First-principles data

r²SCAN+rVV10 gives AlLu2Ni2 (112) in Immm (NSP calculation) a surface formation energy of 1.7 J/m2. r²SCAN+rVV10 gives ScTe4Zr2 in C2/m a bulk modulus B of 60 GPa. HSE predicts that As2BaGa2O7 in R32 has a theoretical band gap Eg of 5.4 eV. r²SCAN gives F6OSr4 in P42/nmc a bulk modulus B of 70 GPa. r²SCAN+U gives FeIn3O10Ti2 in P21 an E_f of -2.4 eV per atom. r²SCAN gives Mg2PtY (001) in Cmcm a surface formation energy of 1.0 J/m2. r²SCAN predicts that Si2Y3 in P4/mbm has a calculated density of 4.49 g/cm³, an E_compound − E_competing phases of 29 meV/atom, an E_coh of 5.12 eV per atom and a total density of states (TDOS) at EF of 0.50 per eV per atom. r²SCAN predicts that CSiTi2 MAX phase (10-10) (remark: on (10−10), O next to Ti, H to C and Ti) has a dissociation barrier of adsorbed H2O (r2SCAN) of 0.45 eV and a H2O dissociation TS energy (r2SCAN) of -0.508 eV. r²SCAN gives LiMgN4Ta2 in I-4m2 a calculated density of 9.34 g/cm³, an E_compound − E_competing phases of 44 meV/atom, an E_coh of 6.07 eV per atom and a total density of states (TDOS) at EF of 0.26 per eV per atom. r²SCAN gives LuIn2 in Cmmm an atomic volume of 24 A^3/atom. r²SCAN gives a neutral N vacancy in ZrTi4N in C2/c (N-rich) a defect formation energy of 4.3 eV. r²SCAN+rVV10 gives a neutral Ag vacancy in Ag4SnSe5 in I4/m a change in net magnetic moment per vacancy of 0.00 Bohr magnetons. HSE gives PrMn2O5 in Pbam (remark: 4f levels left out) a theoretical Eg^dir of 3.40 eV. r²SCAN predicts that N4Ti2Zr (023) in Cmcm has a work function of 5.7 eV. r²SCAN predicts that Mn9O16Zn3 in P-4m2 (remark: the magnetic order is undecided) has a largest site-resolved magnetic moment of 3.91 Bohr magnetons, a spontaneous magnetization of 0.19 T and a FM stabilisation energy against the most favourable competing order of -73 meV per magnetic atom. r²SCAN predicts that Ga4In2O9 (100) in C2/m has an ionisation energy of 7.0 eV. HSE gives Cd3O6U in P21/c a theoretical Eg^dir of 3.58 eV and a bandgap calculated with spin–orbit coupling (SOC) of 3.31 eV. r²SCAN+rVV10 gives the (10-11) surface of Mg3BiSb in P3m1 a surface formation energy of 0.5 J/m2. r²SCAN gives In12La4Pd in Im-3m an atomic volume of 26 A^3/atom. r²SCAN gives DyTb (0001) in P-6m2 (remark: on the Dy side of (0001), next to Dy) a dissociation barrier of adsorbed NH3 (r2SCAN) of 0.61 eV, a NH3 dissociation TS energy (r2SCAN) of -0.247 eV and a DFT-r2SCAN energy of side-by-side NH3 dissociation products of -2.56 eV. r²SCAN+rVV10 gives AgBa2Br2O2 in I4/mmm a bulk modulus B of 55 GPa. r²SCANh predicts that Al8AuH48Li7Rb16 in C2/m has an E_f of -0.3 eV per atom. r²SCAN+rVV10 gives the (001) surface of MgNi2Bi4 in Cmcm (no spin) a work function of 4.0 eV. the study of adsorption in BEEF-vdW (on RPBE's structures) gives CLa2Mn2Si2 (001) in C2/m a BEEF-vdW error estimate for E_ads(H) of 0.11 eV, a BEEF-vdW error estimate for E_ads(N) of 0.55 eV and a BEEF-vdW ensemble uncertainty in the adsorption energy difference between H and N of 0.48 eV. r²SCAN predicts that P3SbSi2Zn2 (30-1) in C2 has a surface formation energy of 0.8 J/m2. HSE gives coesite (silica) a theoretical Eg^dir of 7.90 eV. When SiO2 (P42/mnm) is measured, the optical gap is 8.75 eV (single crystal, 290 K, optical absorption threshold). the study of adsorption in HSE06+D4 (starting from r²SCAN+rVV10's structures) gives the (010) surface of YInTe3 in Ama2 an E_ads of CO (HSE06+D4) of -0.10 eV. the Bethe-Salpeter equation (on r²SCAN's bands) gives Al2SeS2 in I41md (gap: HSE06) a lowest singlet exciton binding energy from the Bethe–Salpeter equation of 0.392 eV, a first bright exciton energy above S1 of 0.000 meV, an energy of the first non-dark singlet exciton relative to the lowest singlet of 0.000 meV, a total oscillator strength of the lowest bright exciton of 0.98 per nm³, an oscillator strength of the first bright exciton along its strongest polarization direction of 1.5 per nm³ and a singlet–triplet energy gap ΔEST of 334.3 meV. r²SCAN predicts that the (10-11) face of kotulskite (palladium monotelluride) has a surface formation energy of 0.4 J/m2. r²SCAN gives the (301) surface of Ta3B2 in P4/mbm a work function of 4.2 eV. r²SCAN+rVV10 gives Cs2PbO2 in P-1 an E_f of -1.4 eV per atom. a hybrid's calculation of manganese's light (HSE06 ΔSCF on r²SCAN+U's structure, scaled to measurement) gives CaTeO4 in Pbcn a luminescence energy of divalent manganese of 2.203 eV.